Simulation summary

| Crystal | Symmetry | Case | expt. | Theory | Remark | Result |
|---|---|---|---|---|---|---|
| Ruddlesden-Popper Ba2PbO4 | - | - | - | DFT (r2SCAN) | - | clamped-ion permittivity ε∞ computed with the r2SCAN functional 4.63 |
| CaAl2Si2O8 | No. 4 | - | CaAl2Si2O8 (hexagonal): formation enthalpy -3.3665 eV/atom (298.15 K) | DFT (r2SCAN) | - | formation energy -3.24 eV per atom |
| Lu2MgSe4 | No. 166 | temperature: 300, bands: hse06, carriers: holes, doping: 19 | - | strained cells' levels (r²SCAN, without spin-orbit coupling) | - | hole deformation potential Ξh 2.3 eV |
| Zr2TiSi | No. 82 | - | - | DFT-PBE | - | calculated bandgap 0.00 eV |
| Sr2Sb2O2Se3 | No. 15 | - | Sr2Sb2O2Se3 (P21/c): volume 24.05 Å³/atom (295 K, diffraction) | r²SCAN+rVV10 | - | mean atomic volume 23.8 Å³/atom |
| Ca2MgSb2 | P-3m1 | - | - | r²SCAN+rVV10 | - | magnetic moment per atom 0.00 μB/atom |
| monoclinic Ag2CO3 | - | - | band gap 2.5 eV (monoclinic) | HSE06+D3 | - | calculated bandgap 2.01 eV |
| RbBr2F | No. 63 | - | - | G0W0 from r²SCAN (with r²SCAN's spin-orbit coupling added) | - | calculated direct bandgap Eg,dir (G0W0 with SOC) 4.58 eV; calculated G0W0+SOC direct–fundamental gap difference 0.00 eV |
| LiMnO4 | No. 63 | - | - | DFT (r2SCAN) | - | magnetic moment per atom 0.00 μB/atom |
| K3Nb(O2)4 | No. 121 | - | - | DD-r²SCANH with spin-orbit coupling | - | bandgap difference (lowest direct − fundamental, DD-r2SCANH) 0.16 eV |
| monoclinic B2S3 | - | - | formation enthalpy -60.3 kcal/mol (298.15 K, crystalline) | DFT (r2SCAN) | - | formation energy -0.49 eV per atom |
| KCeNi2P2 | No. 164 | - | - | DFT (r2SCAN) | - | mean atomic volume 19.7 Å³/atom |
| CoBe | No. 221 | - | - | time-dependent LDA | - | energy of the dominant peak in the electron energy-loss spectrum from time-dependent DFT 25.1 eV |
| SiN | No. 36 | - | - | DFT (r2SCAN) | - | mean longitudinal optical phonon energy ħω_LO 106 meV |
| ScBeB | No. 194 | - | - | DFT (r2SCAN) | - | magnetic moment per atom 0.00 μB/atom |
| PbAlF5 | No. 11 | - | - | hybrid DFT (HSE06) | - | calculated minimum direct band gap 6.98 eV; calculated energy gap including spin-orbit interaction 6.51 eV |
| CaNH | No. 62 | - | - | DFT (r2SCAN) | without LO-TO splitting | maximum zone-center phonon frequency (no LO-TO splitting) 3358 cm-1 |
| tetragonal SiS2 | No. 122 | - | SiS2 (Ibam): density 2020 kg/m³ (298 K), cohesive energy 4.21 eV per atom (heats of formation) | DFT (r2SCAN) | - | D_calc 2.28 g/cm³; decomposition energy (negative if stable) 22 meV/atom; cohesive energy 4.26 eV per atom |
| KNa2As | No. 59 | - | - | r²SCAN+rVV10 | - | formation energy -0.51 eV per atom |
| CaTl2Pb | P4/mmm | wavelength: 633, thickness: 10 | - | PBEsol, from the optical spectrum | - | intraband plasma energy ħω_p 7.35 eV |
| Li4H | P-3m1 | - | - | r²SCAN+rVV10 | - | D_calc 0.63 g/cm³; cohesive energy 1.91 eV per atom; electronic DOS g(EF) 0.261 per eV per atom |
| AlB2C | R-3m | - | - | DFT (r2SCAN) | - | mean atomic volume 8.8 Å³/atom |
| L12 NaPb3 | - | - | - | DFT (r2SCAN) | - | D_calc 9.13 g/cm³; decomposition energy (negative if stable) -11 meV/atom; cohesive energy 2.54 eV per atom; electronic DOS g(EF) 0.63 per eV per atom |
| Ba2UO2Cl2F4 | No. 12 | - | - | hybrid DFT (HSE06) | - | calculated bandgap 2.89 eV |
| Er3TlB | No. 221 | - | - | DFT (r2SCAN) | 4f levels left out | calculated bandgap 0.00 eV |
| Cu2BeSiO4 | No. 21 | - | - | DFT (r2SCAN) | - | formation energy -1.96 eV per atom |
| Mg2Rh4PdB2As | No. 127 | - | - | PBEsol, Reuss's bound at 300 K | - | Reuss-averaged bulk modulus at room temperature (PBEsol) 174.9 GPa |
| CdGeSb2Br4 | No. 156 | - | - | HSE06+D3 | - | formation energy -0.53 eV per atom |
| RbInSe2 | No. 140 | - | - | r²SCAN+rVV10 | - | magnetic moment per atom 0.00 μB/atom |
| scheelite-type AgTcO4 | - | - | - | DFT (r2SCAN) | - | D_calc 5.52 g/cm³; decomposition energy (negative if stable) -154 meV/atom; cohesive energy 4.64 eV per atom |
| BaPb2Cl6 | No. 150 | - | - | vdW-DF-cx | - | mean atomic volume 27.0 Å³/atom |
| Sn2SbTe2 | No. 87 | - | - | r²SCAN, for the best-conducting or the mean polarisation | above a zero of ε1 at 0.12 eV that is too damped to count | lowest plasmon resonance energy (max-conductivity or avg. polarization) 15.03 eV |